Computed values

| crystal | space group | system | functional | remark | result | experiment |
|---|---|---|---|---|---|---|
| SnGeSi8 | R3m | +1.5% biaxial strain in the (0001) plane | GFN1-xTB (tight binding) | - | atomic volume 23.5 A^3/atom | - |
| Cd1 F6 Pt1 | R-3m | - | GLLB-SC | doubtful | directionally averaged hole effective mass (harmonic mean) 6.988 m_0 | - |
| C | - | sheet, +2.4% biaxial strain in its plane | DFT-HSE06 | doubtful | electron work function 4.50 eV | - |
| ordered Hf0.25Zr0.25Ti0.5O2 | P422 | - | DFT-PBE | - | atomic volume 10.7 A^3/atom | - |
| Cd1 Na1 Sb1 | Pnma | +1.2% biaxial strain in the (100) plane | DFT-PBEsol | - | calculated E_g 0.00 eV | - |
| Fe3 Ni3 Pt2 | P4mm | - | DFT-PBE | - | DOS within ~0.2 eV of E_F 0.849 states/eV per atom; DOS spin polarization near E_F -44.24 %; largest local spin magnetic moment μ_spin 2.877 μ_B | - |
| calcite-type InBO3 | R-3c | - | HSEsol | - | calculated E_g 4.25 eV | band gap = 5.4 eV (powder) |
| zinc-blende InP | F-43m | +1% biaxial strain in the (001) plane | GFN1-xTB (tight binding) | - | energy relative to the unstrained structure 1.229 meV atom⁻¹; mean in-plane stress (negative in compression) 0.750 GPa | - |
| Mo1 P4 Ta1 W2 | Pmm2 | +3% uniaxial strain along [100] | DFT-PBE | - | calculated E_g 0.00 eV | - |
| TaNb2VO10 | Pm | - | DFT-HSE06 | - | calculated E_g 2.12 eV | - |
| Fe2Co3Pt3 | P-4m2 | +4.5% shear strain between [001] and [100] | DFT-PBEsol | - | calculated E_g 0.00 eV | - |
| anatase-type ZrO2 | I4_1/amd | -0.5% uniaxial strain along [001] | DFT-PBEsol | - | energy relative to the unstrained structure 0.179 meV atom⁻¹; uniaxial stress (tension positive) -0.634 GPa | - |
| Fe1 P1 S4 | - | sheet, on the lattice of NiPS4 | DFT (LDA) | - | net magnetization 0.17 μ_B/atom | - |
| B8 Gd1 Ir2 Sm1 | I4/mmm | - | PBE+U | - | a 7.939 angstrom; lattice parameter c 8.582 angstrom | - |
| Co4 Nb1 Ti1 | F-43m | - | DFT-r2SCAN | - | DOS within ~0.2 eV of E_F 1.082 states/eV per atom; DOS spin polarization near E_F 30.26 %; largest local spin magnetic moment μ_spin 1.511 μ_B | - |
| Mo4 N6 W1 Zr1 | P3m1 | -3% uniaxial strain along [1-100] | DFT-r2SCAN | - | atomic volume 10.2 A^3/atom | - |
| Hf1 Ho2 Ni15 Tm2 | P4/mmm | - | DFT-PBE | - | formation energy from the elements -0.34 eV/atom | - |
| ordered MgIn0.5Ga1.5O4 | R-3m | - | MACE-MPA-0 (machine-learned potential) | - | elastic modulus C44 62.76 GPa; ν (Hill average) 0.301; longitudinal acoustic velocity (polycrystalline average) 6.865 km/s; v_t (polycrystal) 3.666 km/s; elastic-constant Debye temperature T_D 542.3 K | - |
| Mo1 Re1 S3 Se1 | P-6m2 | +3% biaxial strain in the (0001) plane | DFT-PBE | - | calculated E_g 0.00 eV | - |
| Ga3AlN4 | P3m1 | - | PBE+D3 | - | atomic volume 11.4 A^3/atom | - |
| delafossite AgAlO2 | R-3m | - | DFT-PBEsol | - | calculated lowest direct band-gap energy E_dir 2.817 eV | - |
| ordered Zr0.5Ti0.5Ge | Pmmn | - | DFT-PBE | - | DOS within ~0.2 eV of E_F 0.399 states/eV per atom | - |
| ordered Zr0.5Hf0.5O2 | P4/mmm | - | DFT-r2SCAN | - | atomic volume 10.9 A^3/atom | - |
| C1 N2 Nb4 | I4/mmm | - | DFT-PBEsol | - | atomic volume 11.9 A^3/atom | - |